rock-salt thulium arsenide by r2SCAN0 → volume 23 Å³/atom; vs measured: volume 23.28 Å³/atom (diffraction)
Heusler Mn2VGa (Fm-3m, #225) by r2SCAN+D4 → net magnetic moment 1.1 μB/atom; vs measured: saturation moment per atom 0.45 μB (polycrystal, 5 K, SQUID VSM magnetisation)